DFT results

## ordered TiGe₀.₅Si₁.₅ (C2)
MS2 results
density of states within about 0.2 eV of the Fermi energy: 0.354 states/eV per atom

## elpasolite LaNaCs₂Cl₆
PBEsol results
remark: doubtful
directionally averaged hole effective mass (harmonic mean): 2.060 mₑ

## As₂Se₃, 2D slab, uniaxial strain of -2.4% parallel to the shortest primitive vector
HSE06+D3(BJ) results
E_vac − E_VBM: 5.22 eV

## Sn (Imma), -4.5% (001) biaxial strain
PBEsol results
remark: doubtful
E_strained − E_unstrained: 46.67 meV per atom

## Sb₂S₃, 2D slab, in-plane ε_xx = ε_yy = +0.8%
revPBE+D3(BJ) results
theoretical lowest direct bandgap: 1.469 eV

## luzonite-type In₀.₂₅Ga₀.₇₅As
r²SCAN+D4 results
lowest q = 0 optical phonon frequency ν_opt (minus sign if imaginary): 65.56 cm⁻¹

## BeCu2 (Fd-3m)
PBEsol results
formation enthalpy: 0.34 eV/atom

## zincblende Si₀.₅Ge₀.₅
PBEsol results
density ρ: 3.934 g/cm³
mean nearest-neighbour (NN) spacing: 2.399 angstrom
a-axis lattice constant: 5.540 angstrom
smallest separation between any silicon atom and another atom: 2.399 angstrom

## ordered PbS₀.₅Se₀.₅ (R3̄m)
AM05 results
volume per atom: 27.3 Å3/atom

## Mo₃S₄Se₂, 2D slab, in-plane ε_xx = ε_yy = +1%
r²SCAN results
remark: doubtful
electron affinity: 4.72 eV

## LiRbSO₄ (P6₃)
r²SCAN results
m_e*: 0.57 mₑ

## PaC (Fm-3m)
PBEsol results
a-axis lattice constant: 5.030 angstrom
density ρ: 12.68 g/cm³
mean nearest-neighbour (NN) spacing: 2.515 angstrom
measured: a = 5.057 Å

## InAl₅N₆ (indium aluminum nitride) (Cm), +1.2% (100) biaxial strain
CHGNet 0.3.0 (machine-learned potential) results
E_strained − E_unstrained: 2.433 meV per atom
average in-plane stress (σ_xx + σ_yy)/2 (tensile > 0): 2.863 GPa

## Ti2TaWN4 (P3m1)
PBEsol results
formation enthalpy: -1.32 eV/atom

## MnFe₂Si (manganese iron silicide) (Fm3̄m), uniaxial strain ε = +2% along [111]
PET-OMat-S (machine-learned potential) results
volume per atom: 11.0 Å3/atom
measured: unstrained MnFe2Si (Fm-3m): volume = 10.92 Å³/atom (diffraction)

## Cu₃Au₃Sn₂ intermetallic (R3̄m)
PBEsol results
density ρ: 12.81 g/cm³
mean nearest-neighbour (NN) spacing: 2.643 angstrom
a-axis lattice constant: 4.524 angstrom
unit cell dimension c: 22.35 angstrom
average distance from the Cu site to the atoms in its nearest-neighbour shell: 2.789 angstrom

## PtCo₃SiGe (Pm)
revPBE results
density of states within about 0.4 eV of the Fermi energy: 0.805 states/eV per atom
DOS spin polarization near E_F: -37.73 %
maximum local spin moment: 0.968 μ_B

## rutile FeF₂, uniaxial strain ε = +0.5% along [001]
SevenNet-0 (machine-learned potential) results
E_strained − E_unstrained: 0.070 meV per atom
σ (uniaxial, tension positive): 0.343 GPa

## InGaAlN₃ (indium gallium aluminum nitride) (Cc), uniaxial strain ε = +0.8% along [010]
PBE0 results
theoretical lowest direct bandgap: 3.387 eV

## AlTa₂C MAX phase (P6₃/mmc)
WC results
density of states within about 0.2 eV of the Fermi energy: 0.343 states/eV per atom

## PbBi₂Te₄ (lead bismuth telluride), 2D slab
revTPSS results
theoretical energy gap: 1.12 eV

## WS₂ (tungsten sulfide) (P6₃/mmc), +1% (0001) biaxial strain
vdW-DF-cx results
E_strained − E_unstrained: 3.215 meV per atom
average in-plane stress (σ_xx + σ_yy)/2 (tensile > 0): 2.848 GPa

## ordered ScGa₀.₅Al₀.₅O₃ (P6̄m2), at p = 12 GPa
GLLB-SC results
m_e*: 0.67 mₑ

## SnSi₂Ge₃ (Cc)
r²SCAN results
shortest Sn–neighbor distance in the first coordination shell: 2.601 angstrom
d_max from Sn to its first coordination shell: 2.631 angstrom